DFT (PBEsol) run on Hf2ZrCN2 (Imm2), -1% biaxial strain in the (001) plane finished: average DOS within approximately ±0.2 eV of the Fermi level = 0.252 states/eV per atom
DFT (PBEsol) run on Pb4GeSn3 (P2), +2% strain along [001], no Poisson relaxation finished: average DOS within approximately ±0.2 eV of the Fermi level = 0.186 states/eV per atom, strain-induced change in total energy = 2.117 meV atom⁻¹, stress along the uniaxial loading direction (positive for tension) = 1.019 GPa
DFT-LDA run on SiPb (I-4m2) finished: average DOS within approximately ±0.2 eV of the Fermi level = 0.453 states/eV per atom
SCAN run on MgHfH3 (Cmcm) (remark: doubtful: the k-mesh, or the interpolation on it, may be too coarse) finished: average DOS within approximately ±0.2 eV of the Fermi level = 0.221 states/eV per atom
DFT (PBEsol) run on CuAl7 (R-3m) finished: average DOS within approximately ±0.2 eV of the Fermi level = 0.373 states/eV per atom
DFT (r2SCAN) run on NiPt (P-6m2), uniaxial [0001] strain of +1.2% finished: average DOS within approximately ±0.2 eV of the Fermi level = 1.202 states/eV per atom, ⟨v_F⟩ = 3.016 10⁵ m/s, spin polarization near E_F = -70.20 %, highest spin magnetic moment among all atomic sites = 0.908 μB, stress along the uniaxial loading direction (positive for tension) = 3.315 GPa [lab value: unstrained Ni0.5Pt0.5 (alloy, Fm-3m): ordered moment = 0.28 μB (for Ni, magnetic diffuse neutron scattering)]
DFT (PBE) run on Cr2NbMoN4 (P3m1) finished: average DOS within approximately ±0.2 eV of the Fermi level = 0.492 states/eV per atom
PBEsol+D3+SOC run on ZnGeN2 (P-6m2), on the lattice of ZnSiN2 finished: average DOS within approximately ±0.2 eV of the Fermi level = 0.274 states/eV per atom, ⟨v_F⟩ = 4.444 10⁵ m/s
MS2 run on HfZr2TaSi4 (Pmm2) finished: average DOS within approximately ±0.2 eV of the Fermi level = 0.450 states/eV per atom
DFT (PBE) run on CsCl-type MgPd finished: average DOS within approximately ±0.2 eV of the Fermi level = 0.457 states/eV per atom, ⟨v_F⟩ = 7.908 10⁵ m/s
WC run on Co7Ni (Pmm2), ε_biax = +1.5% in the (001) plane finished: average DOS within approximately ±0.2 eV of the Fermi level = 0.884 states/eV per atom, spin polarization near E_F = -63.31 %, highest spin magnetic moment among all atomic sites = 1.696 μB
DFT-LDA run on TiHfC2 (P4/mmm) finished: average DOS within approximately ±0.2 eV of the Fermi level = 0.147 states/eV per atom
DFT-LDA run on Rh3Co7 (P3m1), -1% biaxial strain in the (0001) plane finished: average DOS within approximately ±0.2 eV of the Fermi level = 1.124 states/eV per atom, spin polarization near E_F = -13.58 %, highest spin magnetic moment among all atomic sites = 1.667 μB
RPBE run on TaNBr, sheet finished: average DOS within approximately ±0.2 eV of the Fermi level = 1.064 states/eV per atom
DFT-LDA run on PbZn2PSb (P4mm) finished: average DOS within approximately ±0.2 eV of the Fermi level = 0.391 states/eV per atom
AM05 run on PtCuOSe (R3m), -1.5% biaxial strain in the (10-10) plane, other dimensions held finished: average DOS within approximately ±0.2 eV of the Fermi level = 0.587 states/eV per atom
DFT (PBEsol) run on SrLaFe2O6 (P4/mmm), +2% uniaxial strain along [001] finished: average DOS within approximately ±0.2 eV of the Fermi level = 0.305 states/eV per atom, spin polarization near E_F = -45.55 %, highest spin magnetic moment among all atomic sites = 2.688 μB, strain-induced change in total energy = 3.135 meV atom⁻¹, stress along the uniaxial loading direction (positive for tension) = 4.729 GPa
DFT-LDA run on TaNbN (Cm), +1.6% biaxial strain in the (001) plane finished: average DOS within approximately ±0.2 eV of the Fermi level = 0.391 states/eV per atom
DFT (PBE) run on B1 scandium monosulfide finished: average DOS within approximately ±0.2 eV of the Fermi level = 0.546 states/eV per atom, ⟨v_F⟩ = 7.125 10⁵ m/s, VRH shear modulus G = 53.20 GPa, Young's modulus (Voigt–Reuss–Hill average) = 135.6 GPa, C11 = 237.3 GPa, C12 = 31.80 GPa
DFT (PBEsol) run on L10 NiZn, ε_biax = +2% in the (001) plane finished: average DOS within approximately ±0.2 eV of the Fermi level = 0.424 states/eV per atom, ⟨v_F⟩ = 5.641 10⁵ m/s, strain-induced change in total energy = 2.083 meV atom⁻¹, average in-plane normal stress (+ tensile, − compressive) = 0.732 GPa
DFT-LDA run on L12 MgAg3 (Pm-3m), +0.5% biaxial strain in the (001) plane finished: average DOS within approximately ±0.2 eV of the Fermi level = 0.286 states/eV per atom, ⟨v_F⟩ = 12.51 10⁵ m/s
DFT (PBEsol) run on epsilon-FeSi-type nickel monosilicide finished: average DOS within approximately ±0.2 eV of the Fermi level = 0.343 states/eV per atom
DFT (PBE) run on CoPdNi2Ge4 (Pm), -0.75% uniaxial strain along [100] finished: average DOS within approximately ±0.2 eV of the Fermi level = 0.321 states/eV per atom
DFT (r2SCAN) run on Na2TiMoO6 (P4/mmm) finished: average DOS within approximately ±0.2 eV of the Fermi level = 0.076 states/eV per atom
vdW-DF run on Sn2Si3CGe4 (R3m), at 6 GPa finished: average DOS within approximately ±0.2 eV of the Fermi level = 0.111 states/eV per atom
DFT (r2SCAN) run on Ti3Co3GeSi2 (P-62m) finished: average DOS within approximately ±0.2 eV of the Fermi level = 0.708 states/eV per atom
revPBE run on FeZnB8 (C2/m) finished: average DOS within approximately ±0.2 eV of the Fermi level = 0.250 states/eV per atom
DFT (r2SCAN) run on LaIr2Si2 (P4/nmm) (remark: doubtful) finished: average DOS within approximately ±0.2 eV of the Fermi level = 0.556 states/eV per atom
DFT (PBEsol) run on trinickel aluminide (Fm-3m) finished: average DOS within approximately ±0.2 eV of the Fermi level = 0.708 states/eV per atom, ⟨v_F⟩ = 3.118 10⁵ m/s
DFT (r2SCAN) run on V2Te3 (R-3), ε_biax = +2% in the (0001) plane finished: average DOS within approximately ±0.2 eV of the Fermi level = 0.799 states/eV per atom, spin polarization near E_F = 90.37 %, highest spin magnetic moment among all atomic sites = 2.230 μB
DFT (PBEsol) run on palladium dioxide (I4_1/amd) finished: average DOS within approximately ±0.2 eV of the Fermi level = 0.604 states/eV per atom, energy difference ΔE vs. the rutile-type polymorph = 171.6 meV atom⁻¹
DFT (PBE) run on ReSTe, sheet finished: average DOS within approximately ±0.2 eV of the Fermi level = 0.869 states/eV per atom, average two-dimensional elastic modulus E_2D = 77.20 N/m